Calculated properties

crystal, space group, system, functional, remark, result, observed
B1 RbCl, -, -, vdW-DF3-opt2, without LO-TO splitting, highest Γ-point phonon frequency 125 cm-1, "RbCl (Fm-3m): highest zone-centre phonon 118 cm⁻¹ (film, far-infrared transmission)"
Mn3Al2Si3O12, Ia-3d, -, optB88-vdW, -, formation energy from the elements -2.65 eV/atom, "formation enthalpy -5693.6 kJ/mol, or -2.9505 eV/atom (spessartine, 298 K)"
In₂Na₂SiS₆, #9, -, r²SCAN, -, volume per atom 25.3 Å3/atom, "volume 24.43 Å³/atom (293 K, diffraction)"
CsBi₃Se₅ (cesium bismuth selenide), #62, -, r²SCAN, -, lattice parameter a 22.953 Å; unit-cell edge length b 4.184 Å; c-axis length 12.502 Å, "a = 22.74, b = 4.171, c = 12.472 Å (293 K, diffraction, on the paper's own axes)"
CsGeI3, R3m, on the r2SCAN+rVV10 structure, G0W0 from r²SCAN, -, calculated band gap 1.43 eV, band gap 1.6 eV
Ti₃O₇H₂, #12, using the r2SCAN-rVV10 relaxed structure, DD-r²SCANH, -, calculated band gap 5.71 eV, "Ti3O7H2 (layered trititanate, C2/m): band gap 3.65 eV (nanostructure, UV-vis diffuse reflectance)"
RbBO₂, #167, -, optB88-vdW, -, formation energy from the elements -2.48 eV/atom, formation enthalpy -971 kJ/mol (298 K)
perovskite OsNaO₃, -, -, vdW-DF3-opt2, -, lattice parameter a 5.385 Å; unit-cell edge length b 7.563 Å; c-axis length 5.316 Å, "a = 5.384, b = 7.58, c = 5.328 Å (synchrotron powder XRD, on the paper's own axes)"
CdCl2-type NiCl₂, #166, -, LDA, -, volume per atom 17.8 Å3/atom, volume 20.31 Å³/atom (diffraction)
zircon VLuO₄, -, -, "r²SCAN, harmonic", -, ω_max(Γ) with LO-TO splitting 972 cm-1, -
AlSb (aluminum antimonide), -, -, revPBE, -, stiffness matrix element C33 74.5 GPa; stiffness matrix element C44 36.3 GPa; stiffness matrix element C66 36.3 GPa, C44 41.6 GPa (300 K)
FeSi-type OsSi, P213, -, PBEsol, -, lattice parameter a 4.744 Å, "a = 4.729 Å (cubic FeSi type, 300 K)"